- rhombohedral Cd2SeTe (space group R3m), N replacing Se, x_N = 25%: GGA-PBEsol lattice constant a 4.271 Å, lattice constant c 21.85 Å, mean distance from the doped site to its 4 nearest neighbours 2.173 Å, change in volume per atom -7.846 %
- alpha-NaFeO2-type KBiS2: GGA-PBE lattice constant a 4.156 Å, lattice constant c 22.32 Å; vs experimental value: a = 4.129, c = 22.09 Å (293 K, diffraction)
- orthorhombic NbW3S8 (space group Pmm2), P replacing S (site 3 of 4), 1/16 substitution: PBE+D3(BJ) lattice constant a 3.198 Å, lattice constant b 11.85 Å, lattice constant c 5.545 Å, mean distance from the doped site to its 3 nearest neighbours 2.428 Å, change in volume per atom -0.621 %
- monoclinic Hf3Ti5Si8 (space group Pm): GGA-PBEsol lattice constant a 8.305 Å, lattice constant b 3.672 Å, lattice constant c 8.340 Å, β of the conventional cell 105.0 °
- monoclinic HfZrSe2Te2 (space group Pm): PBE+D3(BJ) lattice constant a 6.347 Å, lattice constant b 3.792 Å, lattice constant c 6.580 Å, density 7.161 g/cm³, mean distance to the nearest neighbour 2.734 Å, β of the conventional cell 90.06 °
- tetragonal ScSi2TaO8 (space group I-4m2): r²SCAN lattice constant a 6.493 Å, lattice constant c 5.919 Å
- galena (PbS) (space group Fm-3m), Br substituting for S, 1 in 16: GGA-PBE lattice constant a 6.039 Å, mean distance from the doped site to its 6 nearest neighbours 3.181 Å, change in volume per atom 1.506 %
- α-SnO (space group P4/nmm): r2SCAN+rVV10 lattice constant a 3.800 Å, lattice constant c 4.756 Å; vs experimental value: a = 3.81, c = 4.82 Å (B10 type)
- antiperovskite Ca3NBi (space group Pm-3m): GGA-PBEsol lattice constant a 4.853 Å; vs experimental value: a = 4.888 Å (powder X-ray diffraction)
- trigonal CoPdNi (space group P3m1): GGA-PBEsol lattice constant a 2.592 Å, lattice constant c 6.198 Å, density 10.31 g/cm³, mean distance to the nearest neighbour 2.471 Å, shortest distance between two atoms 2.410 Å
- CdSnF6 (space group R-3), Sb substituting for Sn, under +3% of biaxial strain in the (0001) plane, 1 in 4: GGA-PBE lattice constant a 5.812 Å, lattice constant c 14.61 Å, mean distance from the doped site to its 6 nearest neighbours 2.044 Å, change in volume per atom 0.927 %
- AlBP2 (space group P3m1): GGA-PBEsol lattice constant a 3.490 Å, lattice constant c 5.998 Å, density 2.618 g/cm³, mean distance to the nearest neighbour 2.082 Å, shortest distance between two atoms 1.979 Å
- trigonal InAlPSb (space group P3m1): GGA-PBEsol lattice constant a 4.247 Å, lattice constant c 6.966 Å, density 4.494 g/cm³, mean distance to the nearest neighbour 2.491 Å, mean distance from Al to its 4 nearest neighbours 2.569 Å
- monoclinic AuCu4Al5 (space group Cm): r²SCAN lattice constant a 12.16 Å, lattice constant b 4.113 Å, lattice constant c 7.048 Å, density 6.748 g/cm³, mean distance to the nearest neighbour 2.464 Å, β of the conventional cell 125.1 °
- NaFeAs, (100) slab, approximately 8 Å thick, indexed in the unit cell of the ordered structure: GGA-PBE lattice constant a 3.929 Å, lattice constant b 6.913 Å, mean distance to the nearest neighbour 2.518 Å, height between the outermost atoms 6.765 Å
- trigonal Ga6Al12P3Si2As13 (space group P31m), pair in the close arrangement: DFT-LDA lattice constant a 6.802 Å, lattice constant c 19.73 Å, shortest distance between the two Si atoms 3.927 Å